With PBE, we obtain for Zn4S3Te (Cm) (remark: doubtful) a hole mass (harmonic mean over directions) of 0.330 m_e.

With PBEsol, we obtain for Ca2Pb3Sn3 (P-4m2) (-0.75% biaxial strain in the (001) plane) a volume of 27.2 Å³/atom.

Calculations on SiBr4 (P21/c) (+1% biaxial strain in the (100) plane) with rev-vdW-DF2 yield a calculated smallest direct gap of 3.844 eV.

Calculations on lanthanum yttrium tantalum oxide (LaYTa2O8) (P2) ((010) in-plane biaxial strain of -2%) with MACE-MPA-0 (machine-learned potential) yield a volume of 13.2 Å³/atom.

With PBEsol, we obtain for CaCu5-type LaCo5 a lattice constant a of 4.945 Å, a lattice constant c of 3.939 Å, a density of 8.631 g/cm³ and a mean distance to the nearest neighbour of 2.503 Å. In experiments on LaCo5 (P6/mmm), a = 5.1, c = 3.968 Å (CaCu5 type) and the density is 7.983 g/cm³ (CaCu5 type, X-ray density).

Calculations on NiAs-type PtPb ((10-10) in-plane biaxial strain of +0.5%) with PET-MAD-S 1.6 (machine-learned potential) yield an energy relative to the unstrained cell of 0.452 meV/atom and a mean in-plane stress, positive in tension of 0.683 GPa.

With PBE, we obtain for ZrNb4C2N3 (R-3m) (at 5 GPa) a density of states within about 0.2 eV of the Fermi level of 0.411 states/eV per atom.

Calculations on magnesium tin oxide (MgSn2O4) (Imma) with SevenNet-0 (machine-learned potential) yield a volume of 14.2 Å³/atom.

With MACE-MPA-0 (machine-learned potential), we obtain for Al2PAs (R3m) ([0001] axis strained by +1%, remaining dimensions unchanged) an energy relative to the unstrained cell of 1.101 meV/atom and a uniaxial stress, positive in tension of 1.598 GPa.

With PBEsol, we obtain for zinc indium aluminum oxide (ZnInAlO4) (Imma) (uniaxially strained by -4.5% along [010]) a mean electron mass of 0.26 m_e.

Calculations on HfTiO4 (hafnium titanate) (P2_1/m) (1.5 GPa) with GLLB-SC yield a calculated smallest direct gap of 4.952 eV.

With PBEsol, we obtain for B1 caesium fluoride ((001) in-plane biaxial strain of +3%) a volume of 27.4 Å³/atom. When unstrained CsF (Fm-3m) is measured, the volume is 27.11 Å³/atom (diffraction).